Computed values

[r²SCAN] tetragonal BBeTa (112) surface (I4̄m2): work function = 4.60 eV
[r²SCAN] rhombohedral InSbSe₄Tl₂ (0001) surface (R3̄m): surface energy = 0.20 J/m²
[PBEsol] LiPtAl2 (Fm-3m): formation energy = -0.83 eV per atom
[r²SCAN, for one domain at 0 K] orthorhombic C₅Si₂ (Pna2₁): size of the longitudinal piezoelectric coefficient d along c = 3.8 pC/N
[r²SCAN+rVV10] Ti2Co2SnTe (I-42d): volume = 16.6 Å³ per atom
[r²SCAN+U] cubic rubidium nickel trifluoride (Pm3̄m): bulk modulus = 85 GPa
[r²SCAN+rVV10, for one domain at 0 K] tetragonal Mg₄MnSTe₄ (I4̄): size of the longitudinal piezoelectric coefficient d along c = 0.0 pC/N
[harmonic phonons (r²SCAN+U, with PBEsol+U's Born charges)] orthorhombic CaO₄V₂ (C222₁): lowest optical phonon at Γ (negative if imaginary) by r2SCAN+U = 110 cm⁻¹, highest phonon at Γ without the LO shift by r2SCAN+U = 644 cm⁻¹, lowest phonon among the waves that double the cell (negative if imaginary) by r2SCAN+U = 71 cm⁻¹, most imaginary phonon (negative, or 0 if there is none) by r2SCAN+U = 0 cm⁻¹, top of the phonon spectrum by r2SCAN+U = 656 cm⁻¹, mean phonon frequency by r2SCAN+U = 367 cm⁻¹
[DD-r²SCANH with spin-orbit coupling] tetragonal Bi₂ClO₄Y (P4/mmm): calculated band gap = 2.80 eV; vs experiment: band gap = 2.5 eV (powder, diffuse reflectance)
[r²SCAN] monoclinic BaF₁₀Mg₃Yb (P2₁/c): bulk modulus = 76 GPa
[r²SCAN, from the optical spectrum] tetragonal InPb (I4₁md): plasma energy of the free electrons = 6.71 eV
[r²SCAN] Be2SnSiP4 (I-4): shear modulus = 63 GPa, Young's modulus = 154 GPa
[G0W0 from r²SCAN] orthorhombic Cd₃In (Cmcm): lifetime of electrons at 2 eV by G0W0 = 12.0 fs, inelastic mean free path of electrons at 2 eV by G0W0 = 17.2 nm, inelastic mean free path of electrons at 5 eV by G0W0 = 4.2 nm, lifetime of holes at 2 eV by G0W0 = 12.6 fs, inelastic mean free path of holes at 2 eV by G0W0 = 14.5 nm
[r²SCAN with independent particles and HSE06's gap] monoclinic ZnAs₂ (zinc diarsenide) (P2₁/c): spread of the onset of absorption between polarisations = 0.72 eV, electronic permittivity by independent particles = 10.78, limiting solar efficiency of a film 500 nm thick = 27.1 %, absorption coefficient at 589 nm = 7.41 per μm
[PBEsol] hexagonal CNRe₄W₂ (P6̄m2): bulk modulus = 397 GPa
[r²SCAN] tetragonal HfSbTa₂ (001) surface (P4₂/mmc): work function = 4.13 eV
[r²SCAN+rVV10, for the best-conducting or the mean polarisation] trigonal Ca₂S₃Y (P3̄m1): photon energy at which transitions between bands give an ε2 of 1 for the best-conducting or the mean polarisation = 0.96 eV, energy of the lowest plasmon for the best-conducting or the mean polarisation = 1.92 eV
[r²SCAN+D4] orthorhombic GeF₂ (germanium(II) fluoride) (P2₁2₁2₁), (101) face: surface energy = 0.19 J/m²
[r²SCANh] rhombohedral LaO₂Tl (R3̄m): calculated band gap = 2.82 eV
[PBEsol] cubic InNb₆Sb (221) surface (Pm3̄): surface energy = 2.18 J/m²
[r²SCAN+U] TbBiV2W2O12 (Pc): volume = 12.0 Å³ per atom
[r²SCAN+rVV10] tetragonal Bi₂KMg₂ (I4/mmm): magnetic moment = 0.00 μB per atom
[r²SCAN] cubic Fe₃Ni (Pm3̄n): volume = 11.7 Å³ per atom
[Boltzmann equation in r²SCAN] tetragonal BeTe₂Zn (I4̄2d), temperature: 300: mean lattice thermal conductivity in r2SCAN at 300 K = 15.9 W/(m K), lattice thermal conductivity in its worst direction at 300 K by the Boltzmann equation in r2SCAN = 15.13 W/(m K), ratio of the best direction's lattice thermal conductivity to the worst's at 300 K by the Boltzmann equation in r2SCAN = 1.08, mean width of the phonons, as a share of their frequency, at 300 K by the Boltzmann equation in r2SCAN = 0.52 %, share of the lattice thermal conductivity that is tunnelling between modes at 300 K by the Boltzmann equation in r2SCAN = 0.92 %